First-principles data

With Boltzmann equation in r2SCAN, we obtain for PdSe2 [C2/c] a relative coherence contribution to the lattice thermal conductivity at 300 K (BTE, r2SCAN) of 0.72 %, a κL anisotropy (max/min) at 300 K from the r²SCAN phonon BTE of 2.33, a r2SCAN BTE phonon thermal conductivity κph in the direction of poorest heat conduction at 300 K of 4.92 W/(m K), an average relative linewidth ⟨Γ/ω⟩ at 300 K from the r2SCAN phonon Boltzmann equation of 0.63 % and an orientationally averaged κ_lat at 300 K from r2SCAN of 8.3 W/(m K). As measured, PdSe2 (Pbca) has a thermal conductivity of 25.35 W/(m K) (nanostructure, 7.2 nm, in the basal plane, 295 K, micro-Raman thermometry). Calculations on SrBeI4 [Pnna] with Boltzmann equation in r2SCAN+rVV10 yield a relative coherence contribution to the lattice thermal conductivity at 300 K (BTE, r2SCAN) of 21.05 %, a κL anisotropy (max/min) at 300 K from the r²SCAN phonon BTE of 1.66, a r2SCAN BTE phonon thermal conductivity κph in the direction of poorest heat conduction at 300 K of 0.46 W/(m K), an average relative linewidth ⟨Γ/ω⟩ at 300 K from the r2SCAN phonon Boltzmann equation of 3.18 % and an average lattice thermal conductivity at 300 K (r2SCAN+rVV10) of 0.63 W/(m K). Calculations on ZnCdSeS [R3m] with Boltzmann equation in r2SCAN yield a relative coherence contribution to the lattice thermal conductivity at 300 K (BTE, r2SCAN) of 1.77 %, a κL anisotropy (max/min) at 300 K from the r²SCAN phonon BTE of 1.07, a r2SCAN BTE phonon thermal conductivity κph in the direction of poorest heat conduction at 300 K of 5.41 W/(m K), an average frequency-normalised phonon broadening at 300 K at the r2SCAN level of 3.2 % and a Tr(κL)/3 at 300 K from DFT (r2SCAN) and the Boltzmann transport equation of 5.53 W/(m K). Calculations on rock-salt SrTe [Fm-3m] with Boltzmann equation in r2SCAN+rVV10 yield a relative coherence contribution to the lattice thermal conductivity at 300 K (BTE, r2SCAN) of 0.48 %, a κL anisotropy (max/min) at 300 K from the r²SCAN phonon BTE of 1.00, a r2SCAN BTE phonon thermal conductivity κph in the direction of poorest heat conduction at 300 K of 11.19 W/(m K), an average relative linewidth ⟨Γ/ω⟩ at 300 K from the r2SCAN phonon Boltzmann equation of 0.83 % and a Tr(κL)/3 at 300 K from DFT (r2SCAN) and the Boltzmann transport equation of 11.19 W/(m K). With Boltzmann equation in r2SCAN+rVV10, we obtain for AuZnCuSiTe4 [I-4] a relative coherence contribution to the lattice thermal conductivity at 300 K (BTE, r2SCAN) of 9.02 %, a κL anisotropy (max/min) at 300 K from the r²SCAN phonon BTE of 1.36, a r2SCAN BTE phonon thermal conductivity κph in the direction of poorest heat conduction at 300 K of 0.81 W/(m K), an average relative linewidth ⟨Γ/ω⟩ at 300 K from the r2SCAN phonon Boltzmann equation of 3.61 % and a Tr(κL)/3 at 300 K from DFT (r2SCAN) and the Boltzmann transport equation of 1.00 W/(m K). Calculations on ZnCd2HgMg4Sb16 [P1] with Boltzmann equation in r2SCAN+rVV10 yield a relative coherence contribution to the lattice thermal conductivity at 300 K (BTE, r2SCAN) of 35.19 %, a κL anisotropy (max/min) at 300 K from the r²SCAN phonon BTE of 1.82, a r2SCAN BTE phonon thermal conductivity κph in the direction of poorest heat conduction at 300 K of 0.31 W/(m K), an average relative linewidth ⟨Γ/ω⟩ at 300 K from the r2SCAN phonon Boltzmann equation of 3.71 % and a Tr(κL)/3 at 300 K from DFT (r2SCAN) and the Boltzmann transport equation of 0.41 W/(m K). Calculations on Sn2CuIrRhZr2Li [P3m1] with Boltzmann equation in r2SCAN+rVV10 yield a relative coherence contribution to the lattice thermal conductivity at 300 K (BTE, r2SCAN) of 6.47 % and an average relative linewidth ⟨Γ/ω⟩ at 300 K from the r2SCAN phonon Boltzmann equation of 2.35 %. With Boltzmann equation in r2SCAN+rVV10, we obtain for InSbS [C2/m] a relative coherence contribution to the lattice thermal conductivity at 300 K (BTE, r2SCAN) of 1.00 %, a κL anisotropy (max/min) at 300 K from the r²SCAN phonon BTE of 7.59, a r2SCAN BTE phonon thermal conductivity κph in the direction of poorest heat conduction at 300 K of 1.29 W/(m K), an average relative linewidth ⟨Γ/ω⟩ at 300 K from the r2SCAN phonon Boltzmann equation of 1.30 % and a Tr(κL)/3 at 300 K from DFT (r2SCAN) and the Boltzmann transport equation of 4.62 W/(m K).